First-principles data

Compound; Space group; System; Functional; Result; expt.
ordered Hf0.5Ti0.5Ru; Fm-3m; -; DFT (r2SCAN); softest optical mode frequency at q = 0 (negative if unstable) 178.9 cm-1; -
Ti3Mn; Immm; -; DFT-PBEsol; softest optical mode frequency at q = 0 (negative if unstable) 92.73 cm-1; -
MgIrZn2; P4/mmm; -; hybrid DFT (HSE06); softest optical mode frequency at q = 0 (negative if unstable) 121.7 cm-1; -
Li3ScAs2; P-3m1; -; PET-OMat-S (machine-learned potential); softest optical mode frequency at q = 0 (negative if unstable) 124.1 cm-1; -
Au3In; Pmmn; uniaxial [001] strain of -3%; DFT-PBEsol; softest optical mode frequency at q = 0 (negative if unstable) 51.86 cm-1; -
Cs2NaInH6; Fm-3m; -; DFT (r2SCAN); "softest optical mode frequency at q = 0 (negative if unstable) 74.42 cm-1; average electronic part of the relative permittivity 3.618; polarization-averaged long-wavelength refractive index 1.902; birefringence (ne − no) 0.000"; -
AlSb2O4Br; P4/mmm; -; DFT-PBEsol; "softest optical mode frequency at q = 0 (negative if unstable) -104.9 cm-1; average electronic part of the relative permittivity 6.512; onset of the high-absorption region (α ≥ 10/μm) 2.980 eV; reflectance (589 nm) 23.70 %; refractive index at 589 nm 2.896; extinction coefficient at 589 nm 0.067"; -
ordered ScW0.5Mo0.5; P4mm; -; PET-OMat-S (machine-learned potential); softest optical mode frequency at q = 0 (negative if unstable) 116.2 cm-1; -
ordered Al0.5Ga0.5Co; Fm-3m; -; PET-OMat-S (machine-learned potential); softest optical mode frequency at q = 0 (negative if unstable) 217.4 cm-1; -
β-Sn; -; uniaxial [100] strain of -2.4%; DFT (r2SCAN); "softest optical mode frequency at q = 0 (negative if unstable) 45.40 cm-1; electron-phonon coupling strength λ 0.826; mean free path of electrons at 300 K 8.467 nm"; unstrained Sn (I41/amd): electron–phonon coupling constant 0.6 (by McMillan's formula, inverted McMillan formula from Tc and the Debye temperature)
Cd2Hg2SSeTe2; Cmm2; -; Stillinger-Weber (force field); softest optical mode frequency at q = 0 (negative if unstable) 55.35 cm-1; -
BeZnSeTe; Pmm2; uniaxial [001] strain of +3.6%; DFT-PBEsol; "softest optical mode frequency at q = 0 (negative if unstable) 77.09 cm-1; directionally averaged lattice thermal conductivity κL at 300 K 17.76 W/mK; average lattice thermal conductivity of the isotopically pure crystal at 300 K 19.23 W/mK"; -
HfSnSSe3; Cm; -; r2SCAN+D3(BJ); softest optical mode frequency at q = 0 (negative if unstable) 20.11 cm-1; -
BaCa2Mg; Fm-3m; -; vdW-DF3-opt2; softest optical mode frequency at q = 0 (negative if unstable) 105.5 cm-1; -
Sc3GaInN5; Imm2; -; DFT (r2SCAN); "softest optical mode frequency at q = 0 (negative if unstable) -68.69 cm-1; average electronic part of the relative permittivity 8.768; polarization-averaged long-wavelength refractive index 2.961"; -
Cu3AuSn2; P-3m1; -; DFT-PBEsol; softest optical mode frequency at q = 0 (negative if unstable) 30.13 cm-1; -
MgSnTe2; R-3m; at 1.5 GPa; DFT (r2SCAN); softest optical mode frequency at q = 0 (negative if unstable) 48.76 cm-1; -
AgCuPS4; I-4; -; PET-OMAD-S (machine-learned potential); softest optical mode frequency at q = 0 (negative if unstable) 55.24 cm-1; -
Sc3Co2Ga; P4/mmm; uniaxial [001] strain of -3.6%; DFT-PBEsol; softest optical mode frequency at q = 0 (negative if unstable) 95.12 cm-1; -
LaCu2Si3; P6/mmm; -; DFT (r2SCAN); softest optical mode frequency at q = 0 (negative if unstable) 107.9 cm-1; -
Heusler alloy TiRu2Ge; -; [110], [001] shear strain component = +3.6%; hybrid DFT (HSE06); softest optical mode frequency at q = 0 (negative if unstable) 195.4 cm-1; -
IrRhPt10; C2/m; +4.5% biaxial strain in the (001) plane; DFT-PBEsol; softest optical mode frequency at q = 0 (negative if unstable) 68.28 cm-1; -
TiRu4Al3; P4/mmm; -; PET-OMat-S (machine-learned potential); softest optical mode frequency at q = 0 (negative if unstable) 113.5 cm-1; -
CuTe; R3m; -; DFT (r2SCAN); softest optical mode frequency at q = 0 (negative if unstable) 62.24 cm-1; -
RbLiWO4; I-4; -2.4% uniaxial strain along [001]; DFT (r2SCAN); softest optical mode frequency at q = 0 (negative if unstable) 79.14 cm-1; -
ordered Mg0.5Cd0.5Pt; I4/mmm; -; MACE-MPA-0 (machine-learned potential); softest optical mode frequency at q = 0 (negative if unstable) 93.23 cm-1; -
Ga5P3AsSb; R3m; -; DFT (r2SCAN); softest optical mode frequency at q = 0 (negative if unstable) 43.09 cm-1; -
marcasite-type IrN2; -; -; HSEsol; softest optical mode frequency at q = 0 (negative if unstable) 182.0 cm-1; -
CdSiP2 chalcopyrite; -; uniaxial [100] strain of +0.5%; DFT (r2SCAN); softest optical mode frequency at q = 0 (negative if unstable) 69.44 cm-1; -
MgSn3Se4; Cmmm; -; PET-OMat-S (machine-learned potential); softest optical mode frequency at q = 0 (negative if unstable) 29.13 cm-1; -
C11b MoGe2; -; -; WC; softest optical mode frequency at q = 0 (negative if unstable) 190.0 cm-1; -
Ca2BiBr; R-3m; -; DFT-PBEsol; softest optical mode frequency at q = 0 (negative if unstable) 45.24 cm-1; -